Simulation summary

GGA-PBEsol run on Ta₂TiSiC₄ (P3m1, No. 156), P3m1 ordering, 30% unlike pairs finished: average volume per atom = 12.7 Å^3/atom
PET-OMat-S (machine-learned potential) run on Al₇N₂P₂Sb₃ (R3m, No. 160) finished: average volume per atom = 21.1 Å^3/atom
r²SCAN run on ZrNCl (P4/nmm, No. 129) finished: average volume per atom = 17.7 Å^3/atom; vs measured: ZrNCl (R-3m): volume = 17.29 Å³/atom (diffraction)
r²SCAN run on NbMoW₅ (Cm, No. 8), +3% isotropic strain within the (001) plane finished: average volume per atom = 16.7 Å^3/atom
PET-OMAD-S (machine-learned potential) run on CaY3Al8 (R3m) finished: average volume per atom = 20.0 Å^3/atom
HSE run on MgTiCl₆ (R3̄, No. 148) finished: average volume per atom = 22.9 Å^3/atom
PET-MAD-S 1.6+D3(BJ) (machine-learned potential) run on Hf2ZrSn2Se10 (P-3m1), +1% biaxial strain in the (0001) plane finished: average volume per atom = 26.0 Å^3/atom
GGA-PBEsol run on Hf₂TiCrN₄ (Imma, No. 74) finished: average volume per atom = 10.1 Å^3/atom
PET-OMat-S (machine-learned potential) run on LaMnIn₅ (P4/mmm, No. 123), -1% isotropic strain within the (100) plane finished: average volume per atom = 25.1 Å^3/atom
SOGGA run on AgZnInSe₃ (Cm, No. 8) finished: average volume per atom = 25.3 Å^3/atom
PET-OMAD-S (machine-learned potential) run on CdZn₂BiSb (P3̄m1, No. 164), -1% isotropic strain within the (0001) plane finished: average volume per atom = 24.1 Å^3/atom
r2SCAN+rVV10 run on MnGeBr4 (C2/m) finished: average volume per atom = 27.9 Å^3/atom
GGA-PBEsol run on AlGeSb (P3̄m1, No. 164) finished: average volume per atom = 27.5 Å^3/atom
r²SCAN run on MgY₂Se₄ (Aem2, No. 39) finished: average volume per atom = 33.1 Å^3/atom
r²SCAN run on ZrV₂WN₂ (P2₁/m, No. 11) finished: average volume per atom = 11.8 Å^3/atom
r2SCAN+D3(BJ) run on C₂₈H₁₄I₂N₄ (P1̄, No. 2) finished: average volume per atom = 11.1 Å^3/atom
HISS run on Rh (Fm3̄m, No. 225), +1% isotropic strain within the (110) plane finished: average volume per atom = 13.6 Å^3/atom; vs measured: unstrained Rh (Fm-3m): volume = 13.75 Å³/atom (diffraction)
GGA-PBEsol run on Nb₂P₃ (Cmcm, No. 63) finished: average volume per atom = 15.7 Å^3/atom
GGA-PBEsol run on Ni2P2O7 (C2/m) finished: average volume per atom = 10.3 Å^3/atom; vs measured: Ni2P2O7 (P21/c): volume = 10.68 Å³/atom (diffraction)
MACE-MPA-0 (machine-learned potential) run on Sr₂LuFeO₆ (Fm3̄m, No. 225), -1% isotropic strain within the (001) plane (remark: not the ground state) finished: average volume per atom = 13.1 Å^3/atom
r²SCAN run on Nb₃MoRu₂ (P4/mmm, No. 123), +1% isotropic strain within the (001) plane finished: average volume per atom = 16.3 Å^3/atom
PET-MAD-S 1.6 (machine-learned potential) run on Ni2PtAl3 (P3m1), +1% biaxial strain in the (10-10) plane finished: average volume per atom = 13.6 Å^3/atom
SCAN run on AgAlTiSe₄ (I4̄, No. 82) finished: average volume per atom = 26.2 Å^3/atom
rev-vdW-DF2 run on W₃TaS₈ (P6̄m2, No. 187) finished: average volume per atom = 18.3 Å^3/atom